First-principles data

## zinc telluride (ZnTe) (F-43m)
DFT-PBEsol results
cell volume per atom: 28 A^3/atom
measured: volume = 28.08 Å³/atom (diffraction)

## Cr3NiSb4 (P-3m1)
SevenNet-l3i5 (machine-learned potential) results
cell volume per atom: 20 A^3/atom

## tellurium (Te) (Pmma)
DFT-r2SCAN results
mass density: 6.467 g/cm³
average nearest-neighbour interatomic distance: 3.071 Å
unit-cell parameter a: 9.110 Å
b-axis length: 3.175 Å
lattice constant c: 4.531 Å
shortest Te–X distance (X any atom): 3.071 Å
measured: Te (hexagonal chains, P3121): density = 6.25 g/cm³ (298 K)

## vanadium(II) selenide (VSe) (Cmcm)
PET-OMat-S (machine-learned potential) results
remark: doubtful: it relaxed to a cell whose proportions differ from the given one's by over 8%
formation energy from the elements: -0.5 eV atom⁻¹